Computed values

According to PBEsol, GeSi₂Sn (space group Pmm2, No. 25) ([001] axis strained uniaxially by +3%) has a unit-cell edge length a of 4.018 angstrom, a b of 4.043 angstrom, a c lattice constant of 5.957 angstrom, a mass per unit volume of 4.247 g/cm^3, an average distance from each atom to its closest neighbor of 2.457 angstrom and a shortest Sn nearest-neighbour distance of 2.578 angstrom. At the r2SCAN level, C₂N₄Nb₄TaV (space group Cm, No. 8) ([100] axis strained uniaxially by -1%) shows a unit-cell edge length a of 5.850 angstrom, a b of 5.675 angstrom, a c lattice constant of 7.834 angstrom, a mass per unit volume of 8.886 g/cm^3, an average distance from each atom to its closest neighbor of 2.203 angstrom and a shortest Ta nearest-neighbour distance of 2.196 angstrom. At the PBE level, Al₂Ga₃Mn₅ (space group C2/m, No. 12) (in the ferromagnetic phase) shows a unit-cell edge length a of 8.201 angstrom, a b of 3.834 angstrom, a c lattice constant of 8.483 angstrom, a mass per unit volume of 6.703 g/cm^3, an average distance from each atom to its closest neighbor of 2.627 angstrom and a lattice angle β of the conventional cell of 92.59 degrees. According to PBEsol, Bi₂FeO₆Ru (space group Pmm2, No. 25) (remark: doubtful) has a unit-cell edge length a of 3.780 angstrom, a b of 7.527 angstrom, a c lattice constant of 4.586 angstrom, a mass per unit volume of 8.537 g/cm^3 and an average distance from each atom to its closest neighbor of 1.987 angstrom. According to PBE, Li2AuAgCd4 (space group R3m) has a unit-cell edge length a of 4.730 angstrom, a c lattice constant of 23.26 angstrom, a mass per unit volume of 8.492 g/cm^3 and an average distance from each atom to its closest neighbor of 2.855 angstrom. At the PBE level, CrPrRe₃Si₂ (space group Pnnm, No. 58) shows a unit-cell edge length a of 7.131 angstrom, a b of 15.69 angstrom and a c lattice constant of 4.162 angstrom. At the PBEsol level, GdKO₆Sn₂ (space group P4/mmm, No. 123) shows a unit-cell edge length a of 4.019 angstrom, a c lattice constant of 8.121 angstrom, a mass per unit volume of 6.706 g/cm^3 and an average distance from each atom to its closest neighbor of 2.172 angstrom. At the PBEsol level, In₄Te (space group P4̄2₁c, No. 114) shows a unit-cell edge length a of 6.664 angstrom, a c lattice constant of 6.149 angstrom, a mass per unit volume of 7.138 g/cm^3 and an average distance from each atom to its closest neighbor of 3.010 angstrom. At the PBE level, InCu3O2 (space group P2) (+3.6% biaxial strain in the (001) plane) shows a unit-cell edge length a of 4.855 angstrom, a b of 4.543 angstrom, a c lattice constant of 9.071 angstrom, a mass per unit volume of 5.730 g/cm^3, an average distance from each atom to its closest neighbor of 1.950 angstrom and a shortest O nearest-neighbour distance of 1.845 angstrom. According to PBE, titanium(IV) oxide(B) (ε_biax = +0.8% in the (001) plane) has a unit-cell edge length a of 12.37 angstrom, a b of 3.789 angstrom, a c lattice constant of 6.587 angstrom, a mass per unit volume of 3.596 g/cm^3, an average distance from each atom to its closest neighbor of 1.869 angstrom and a shortest O nearest-neighbour distance of 1.774 angstrom. Measurements on TiO2 (C2/m) find a = 12.179, b = 3.741, c = 6.525 Å (powder, diffraction, on the paper's own axes). Measurements on unstrained TiO2 (TiO2(B), monoclinic, C2/m) find a density of 3.73 g/cm³. According to PBEsol, N₈SiTi₅ (space group R3̄m, No. 166) (at 10 gigapascals) has a unit-cell edge length a of 5.864 angstrom, a c lattice constant of 14.03 angstrom, a mass per unit volume of 4.524 g/cm^3, an average distance from each atom to its closest neighbor of 1.915 angstrom and a mean first-shell distance at the Ti site of 1.983 angstrom. According to rev-vdW-DF2, aluminium arsenide (space group P6₃/mmc, No. 194) (at 2 gigapascals) has a unit-cell edge length a of 4.099 angstrom, a c lattice constant of 6.436 angstrom, a mass per unit volume of 3.614 g/cm^3, an average distance from each atom to its closest neighbor of 2.367 angstrom and an average distance from the As site to its 3 nearest neighbors of 2.367 angstrom. Measurements on AlAs (zincblende, F-43m) at ambient pressure find a density of 3.76 g/cm³ (calculated from lattice parameter). According to rev-vdW-DF2, NbReS₂Se₂ (space group P6̄m2, No. 187) has a unit-cell edge length a of 3.348 angstrom, a c lattice constant of 12.26 angstrom, a mass per unit volume of 6.992 g/cm^3 and an average distance from each atom to its closest neighbor of 2.501 angstrom. According to PBEsol, MnFeTi2O6 (space group R3) (remark: not the ground state) has a unit-cell edge length a of 5.094 angstrom, a c lattice constant of 13.78 angstrom, a mass per unit volume of 4.866 g/cm^3 and an average distance from each atom to its closest neighbor of 1.915 angstrom. At the PBE level, HfMoP₂ (space group Imm2, No. 44) ([100] axis strained uniaxially by -1.2%) shows a unit-cell edge length a of 3.226 angstrom, a b of 3.442 angstrom, a c lattice constant of 11.64 angstrom, a mass per unit volume of 8.648 g/cm^3, an average distance from each atom to its closest neighbor of 2.505 angstrom and a shortest Hf nearest-neighbour distance of 2.591 angstrom. At the PBE level, Ag₂GePbSe₄ (space group I4̄, No. 82) shows a unit-cell edge length a of 6.138 angstrom, a c lattice constant of 12.61 angstrom, a mass per unit volume of 5.672 g/cm^3, an average distance from each atom to its closest neighbor of 2.559 angstrom, a shortest Ag nearest-neighbour distance of 2.673 angstrom and a distance from Ag to its farthest first-shell neighbor of 2.724 angstrom.